K2BiTeO6 (space group Fm-3m)
functional: DFT (r2SCAN)
total magnetic moment per atom: 0.00 μ_B/atom

betaII-Li3VO4
functional: r2SCAN+D3
mass density: 2.75 g cm⁻³
formation energy with respect to competing phases: -149 meV per atom

NaAuSe (space group Cmme, orthorhombic), spin polarisation off
functional: r2SCAN+rVV10
cell volume per atom: 25.5 Å3/atom

Ba3Zr2O7 (space group I4/mmm, tetragonal)
functional: r2SCAN+rVV10
total magnetic moment per atom: 0.00 μ_B/atom

CdZrF6 (space group Fm-3m, cubic)
functional: hybrid DFT (HSE06)
total magnetic moment per atom: 0.00 μ_B/atom

LuBr2F (space group P63/mmc)
functional: hybrid DFT (HSE06)
calculated band gap: 5.24 eV

CuMg2O2Cl2 (space group I4/mmm)
functional: DFT (r2SCAN)
formation energy: -1.65 eV/atom

Cu2Se (space group Cmcm, orthorhombic)
functional: DFT (r2SCAN)
mass density: 6.40 g cm⁻³
atomisation energy per atom: 3.52 eV/atom
electronic density of states at the Fermi level N(EF): 0.034 per eV per atom
measured: Cu2Se (cubic, Fm-3m): density 6.749 g/cm³ (303 K); Cu2Se (phase not stated): cohesive energy 3.34 eV per atom (heats of formation)

half-Heusler TiRhSb
functional: DFT (r2SCAN)
decomposition energy for release of solid Sb: 1.20 eV per Sb atom
relative mass loss Δm/m0 for the first Sb removal step: 44.7 %

NiZnGe (space group F-43m, cubic)
functional: a learned potential, quasi-harmonic to first order, on a structure that the potential relaxed and DFT didn't
αc (300 K, MLIP): 13.3 ppm/°C

Rb2SF6 (space group P-3m1, trigonal)
functional: DFT (r2SCAN)
formation energy: -2.23 eV/atom

Sc8C3N2H4Cl2 (space group P2/m, monoclinic), spin polarisation off
functional: r2SCAN+rVV10
mass density: 3.45 g cm⁻³
atomisation energy per atom: 5.47 eV/atom
electronic density of states at the Fermi level N(EF): 0.065 per eV per atom

Ni(OH)2 (space group Cm, monoclinic)
functional: a study of an altermagnet's splitting in HSE06 (with r2SCAN+U+rVV10's k-mesh correction)
remark: from a coarse k-mesh
average altermagnetic spin splitting (HSE06): 0.051 eV

Rb3ZnP2H (space group Cm, monoclinic)
functional: DFT (r2SCAN)
calculated min. direct gap: 1.67 eV

HfReNi2B2 (space group P6222, hexagonal)
functional: DFT (r2SCAN)
formation energy: -0.49 eV/atom

MnIr3 (space group Pm-3m)
functional: DFT (PBE)
mass density: 18.83 g cm⁻³
formation energy with respect to competing phases: -1 meV per atom
atomisation energy per atom: 6.64 eV/atom
electronic density of states at the Fermi level N(EF): 0.88 per eV per atom

PaSb2 (space group P4/nmm, tetragonal)
functional: DFT (r2SCAN)
largest local moment: 0.55 μ_B
spontaneous magnetization: 0.00 T
magnitude of the spin polarization at the Fermi level: 0.0 %
lowest energy among non-FM spin configurations, referenced to FM: -5 meV per magnetic atom

Co3S8 (space group R-3, rhombohedral)
functional: DFT (r2SCAN)
formation energy: -0.36 eV/atom

Mo2MnSi2 (space group P4/mbm, tetragonal)
functional: DFT (r2SCAN)
total magnetic moment per atom: 0.00 μ_B/atom

K2MnP (space group P4/nmm, tetragonal)
functional: DFT (r2SCAN)
mass density: 1.77 g cm⁻³
formation energy with respect to competing phases: 40 meV per atom
atomisation energy per atom: 2.56 eV/atom
electronic density of states at the Fermi level N(EF): 0.42 per eV per atom

MnSn2O6 (space group P42/mnm, tetragonal)
functional: derived from a Pourbaix diagram (r2SCAN+U, with tabulated energies of ions and oxides)
max. ΔG_pbx per Mn atom (pH 0, 1.23 to 1.8 V): 1.00 eV

FeOCl2 (space group P1)
functional: r2SCAN+U
formation energy: -1.07 eV/atom

YScAs (space group P4/nmm, tetragonal)
functional: DFT (PBE)
cell volume per atom: 22.4 Å3/atom

LiRuO3 (space group R3c)
functional: hybrid DFT (HSE06)
calculated min. direct gap: 1.87 eV
mass density: 5.43 g cm⁻³

MnRh2Zn (space group Fm-3m, cubic)
functional: DFT (r2SCAN)
bulk elastic modulus: 187 GPa

BeAl2C2 (space group Pnma), compare: mixture
functional: PBEsol against the same mixture
PBEsol energy relative to the mixture of competing phases: 32 meV per atom

RbCrF3 (space group P3121)
functional: r2SCAN+U
calculated min. direct gap: 1.61 eV

K4MnCl6 (space group Im-3m, cubic)
functional: r2SCAN+U
remark: the magnetic order is undecided
total magnetic moment per atom: 0.00 μ_B/atom

CeSi2 (space group P6/mmm, hexagonal)
functional: DFT (r2SCAN)
total magnetic moment per atom: 0.00 μ_B/atom

YH (space group P4/mmm, tetragonal)
functional: DFT (PBE)
total magnetic moment per atom: 0.10 μ_B/atom

NaBrF4 (space group I4/mcm, tetragonal)
functional: DFT (PBE)
formation energy: -1.59 eV/atom

La2GaSi2 (space group Immm, orthorhombic)
functional: DFT (r2SCAN)
formation energy: -0.63 eV/atom